DFT results

TaWRh6 (P4/mmm) by vdW-DF-cx -> volume per atom 14 A^3/atom
W2Mo2S5Se3 (P3m1), -3% biaxial strain in the (0001) plane by PBE+D3(BJ) -> volume per atom 17 A^3/atom
LiAlTaP3 (Ama2) by DFT-PBEsol (remark: doubtful: the average over energy may be far from the value at the Fermi level itself, and can even change the other way) -> density of states within about 0.4 eV of the Fermi energy 0.294 states/eV per atom
GaSe, two-dimensional (2D) nanosheet, uniaxial strain of +1.5% in the sheet plane, transverse to the shortest primitive vector by r²SCAN+D3(BJ)-ATM -> min. optical phonon freq. at Γ (imag. as negative) 57.44 1/cm
Zr2TaMoC4 (No. 12), +3% (100) biaxial strain by PET-OMat-S (machine-learned potential) -> volume per atom 12 A^3/atom
Pb2HfZrO6 (P4mm) by mBJ -> average electron effective mass 0.37 m0
cubic KAlO2 by GLLB-SC -> computed minimum direct band gap 6.830 eV
AlIn (Imma) by DFT-PBE -> mass per unit volume 5.278 g/cm^3, mean nearest-neighbour distance 3.125 Å, lattice constant a 6.376 Å, b 8.956 Å, c-axis lattice parameter 6.250 Å
In6TeSe2S3 (No. 8) by r²SCAN+D3(BJ) -> hole eff. mass (directional harmonic avg.) 0.229 m0
In3GaTe2Se2 (No. 22), -2% strain applied along the [001] axis by DFT-r2SCAN -> lattice constant a 7.048 Å, b 11.65 Å, c-axis lattice parameter 11.55 Å, mass per unit volume 5.795 g/cm^3, mean nearest-neighbour distance 2.891 Å, shortest In–neighbor distance in the first coordination shell 2.632 Å
MgCdSe2 (No. 156) by DFT-PBE -> min. optical phonon freq. at Γ (imag. as negative) 43.57 1/cm
ZnHgS2 (No. 115), -0.75% strain applied along the [100] axis by DFT-PBE -> min. optical phonon freq. at Γ (imag. as negative) 24.18 1/cm
LiPd (P-6m2), +3% biaxial strain in the (10-10) plane by DFT-PBEsol (remark: doubtful) -> c-axis lattice parameter 4.267 Å [expt.: unstrained LiPd (P-6m2): a = 2.767, c = 4.149 Å (diffraction)]
PtNiGeSi (No. 6), (100) plane strained biaxially by +3%, remaining dimensions unchanged by r²SCAN+rVV10 -> density of states within about 0.2 eV of the Fermi energy 0.288 states/eV per atom
WGeSi2O8 (C2/m), +1% uniaxial strain along [010], other dimensions held by DFT-PBEsol -> computed band gap 0.0 eV
gamma-TiCu (P4/nmm), -1% uniaxial strain along [001] by DFT-PBE -> density of states within about 0.2 eV of the Fermi energy 0.610 states/eV per atom, average band velocity magnitude at EF 3.624 10⁵ m/s, E_strained − E_unstrained 0.597 meV atom⁻¹, uniaxial stress (+ tensile, − compressive) -1.149 GPa